Simulation summary

We ran r2SCAN on Mg$_{2}$Sc$_{2}$Zr$_{6}$C$_{3}$N$_{7}$ (Cmmm, orthorhombic) and found that its bulk modulus is 225 GPa.
We ran r2SCAN+rVV10 on Cu$_{4}$Sn$_{3}$Sb (P-6m2, hexagonal) and found that its bulk modulus is 94 GPa.
When Na$_{3}$CdOF$_{3}$ (P4/mmm, tetragonal) is calculated with r2SCAN, the bulk modulus is 76 GPa.
When BiIn2O3ClF2 (Pbcm) is calculated with r2SCAN+rVV10, the bulk modulus is 80 GPa.
We ran r2SCAN+rVV10 on CdIn$_{4}$As$_{4}$Te (C2/m, monoclinic) and found that its bulk modulus is 51 GPa.
When CaInN (P4/nmm, tetragonal) is calculated with r2SCAN+rVV10, the bulk modulus is 80 GPa.
We ran r2SCAN on Ni3Be2 (I4/mmm) and found that its bulk modulus is 205 GPa.
We ran r2SCAN+D4 on LiC$_{32}$O$_{4}$N$_{2}$H$_{33}$ (P1, triclinic) and found that its bulk modulus is 13 GPa.
We ran r2SCAN on Li2PtSi (F-43m) and found that its bulk modulus is 110 GPa.
We ran r2SCAN on magnesium niobate (P-3, trigonal) and found that its bulk modulus is 124 GPa.
When AsSeBr (P2$_{1}$/c, monoclinic) is calculated with r2SCAN+rVV10, the bulk modulus is 12 GPa.
We ran r2SCAN on hafnium monosilicide (I4$_{1}$/amd, tetragonal) and found that its bulk modulus is 161 GPa.
We ran r2SCAN on CaPd2Sn (Fm-3m) and found that its bulk modulus is 97 GPa.
We ran r2SCAN on SnAs2O6 (P-31m) and found that its bulk modulus is 129 GPa.
We ran PBEsol on Ni$_{12}$In$_{2}$AlTe$_{2}$ (I4mm, tetragonal) and found that its bulk modulus is 151 GPa.
We ran r2SCAN on ScCoRhGa (F-43m) and found that its bulk modulus is 144 GPa.
When PdSiB2O6 (I-42d) is calculated with r2SCAN+rVV10, the bulk modulus is 134 GPa.
When ordered TaTe$_{0.25}$SeS$_{0.75}$ (R3m, rhombohedral) is calculated with r2SCAN+D4, the bulk modulus is 40 GPa.
When R8 tin (R-3, rhombohedral) is calculated with PBEsol, the bulk modulus is 35 GPa. Measurements on Sn (I41/amd) find a bulk modulus of 58.2 GPa (cast).
We ran r2SCAN on Hf$_{2}$ZrGe$_{3}$ (Pnma, orthorhombic) and found that its bulk modulus is 135 GPa.
When delta-manganese orthogermanate is calculated with r2SCAN+U, the bulk modulus is 183 GPa. When Mn2GeO4 (olivine, Pnma) is measured, the bulk modulus is 123 GPa (powder, 300 K, high-pressure synchrotron x-ray diffraction).
When YScNi$_{2}$ (Amm2, orthorhombic) is calculated with r2SCAN, the bulk modulus is 86 GPa.
We ran r2SCAN on PrMnNi$_{4}$ (F-43m, cubic) and found that its bulk modulus is 133 GPa.
When SrZr$_{2}$ON$_{2}$ (P-3m1, trigonal) is calculated with r2SCAN, the bulk modulus is 168 GPa.